crystal, symmetry, system, method, remark, result, experimental value
La4Sn3, R-3, -, optB88-vdW, -, electronic density of states near the Fermi level (within about 0.4 eV) 0.850 states/eV per atom, -
Pd3HfTe2Se6, P1, -, PET-OMAD-S (machine-learned potential), -, minimum optical phonon frequency ω_min at the Γ point (imaginary modes negative) 28.51 cm^-1, -
TaLaN2O, Fmmm, (001) in-plane biaxial strain of -0.75%, PET-MAD-S 1.6+D3(BJ) (machine-learned potential), -, average volume per atom 12.8 Å³/atom, -
Pd5Co4, I4/mmm, -, PBEsol+DMFT, -, largest paramagnetic-state d-shell local moment at long times 1.527 μ_B; largest unscreened (instantaneous) d-shell local moment 1.869 μ_B; mass enhancement m*/m 3.869, -
Ti2Se3, R-3m, uniaxially strained by +2% along [11-20], rVV10, -, calculated band gap E_g 0.00 eV, -
Ni15Mn, Pm-3m, -, SevenNet-l3i5 (machine-learned potential), -, average volume per atom 10.9 Å³/atom, -
MgHg3Te4, R3m, -, HSE, -, calculated min. direct gap 0.414 eV, -
Zn3HgCdS5, R3m, -, GGA-PBEsol, -, calculated band gap E_g 0.71 eV, -
N, P63/mmc, -, DSH, -, calculated min. direct gap 14.84 eV, "N2 (Pa-3): optical gap 8.5 eV (film, 6 K, VUV absorption)"
Sr3B2O6, R-3c, -, MACE-MPA-0 (machine-learned potential), -, ΔH_f -3.02 eV atom⁻¹, -
GaAlNi10As2, I4/mmm, -, optB86b-vdW, "doubtful: the average over energy may be far from the value at the Fermi level itself, and can even change the other way", electronic density of states near the Fermi level (within about 0.4 eV) 0.413 states/eV per atom, -
CoAg, R-3m, spins ferromagnetic, HSE, -, magnetic moment per atom 1.02 μ_B/atom, -
CoO, F-43m, collinear uudd ordering, DFT-LDA, -, magnetic moment per atom 0.00 μ_B/atom, -
CoZr3Hf3Sb2, P-62m, -, SG4, -, single-crystal elastic constant C33 206.1 GPa; single-crystal elastic constant C44 95.38 GPa; VRH Poisson's ratio 0.250; longitudinal sound velocity v_l (polycrystalline) 4.843 km s⁻¹; S-wave velocity of the polycrystalline material 2.795 km s⁻¹; elastic Debye temperature θ_D 338.8 K, -
MoAl6O12, R-3, -, MACE-MPA-0+D3(BJ) (machine-learned potential), -, average volume per atom 9.1 Å³/atom, -
Hg2Cu2Mg3P4, P-3m1, -, MN12-L, -, electronic density of states near the Fermi level (within about 0.4 eV) 0.171 states/eV per atom, -